Calculated properties

InCu2Y (#225), on the lattice of YAg2In
functional: PBEsol
minimum optical phonon frequency ω_min at the Γ point (imaginary modes negative): 73.27 1/cm

NbIr3 (Pm-3m)
functional: PBEsol
mass density: 19.03 g/cm^3
average nearest-neighbour interatomic distance: 2.744 angstrom
unit cell dimension a: 3.880 angstrom
average Nb-site bond length (12 nearest neighbors): 2.744 angstrom
expt.: density 18.8 g/cm³ (L12), a = 3.89 Å (L1_2)

Al2GaAs3 (#119)
functional: PBE
atomic volume: 23.6 Å^3/atom

3C-silicon carbide (#216), -1% uniaxial strain along [110]
functional: PBEsol
atomic volume: 10.3 Å^3/atom
expt.: unstrained SiC (F-43m): volume 10.35 Å³/atom (diffraction)

Sr3BaO4 (#221)
functional: rigid-ion Morse (force field)
ΔE_mix vs. Fm-3m SrO and Fm-3m BaO: 31.22 meV/atom

Zr2CN (#123)
functional: r2SCAN
atomic volume: 12.6 Å^3/atom

AlB2-type yttrium diboride
functional: r2SCAN
mean density of states in a window of roughly ±0.2 eV centred on EF: 0.286 states/eV per atom
⟨vF⟩: 6.487 10⁵ m/s

Al2PAs (#156), +2.4% biaxial strain in the (0001) plane
functional: PBEsol
bulk modulus B0: 68 GPa

HgCdS2 (#115)
functional: PET-OMAD-S (machine-learned potential)
remark: without LO-TO splitting
top zone-centre optical mode: 276 1/cm

ZnCdS2 (#115), at 2 GPa
functional: PBEsol
atomic volume: 21.3 Å^3/atom

HgBeS2 (#156)
functional: PET-MAD-S 1.6 (machine-learned potential)
heat of formation: -0.60 eV/atom

D022 vanadium trialuminide
functional: PET-OMAD-S (machine-learned potential)
VRH shear modulus G: 91.28 GPa
VRH Young's modulus: 216.8 GPa
Poisson's ratio (Voigt–Reuss–Hill average): 0.188
aggregate compressional wave velocity VP: 7.899 km/s
isotropic aggregate VS: 4.898 km/s
Debye temperature derived from elastic moduli: 661.0 K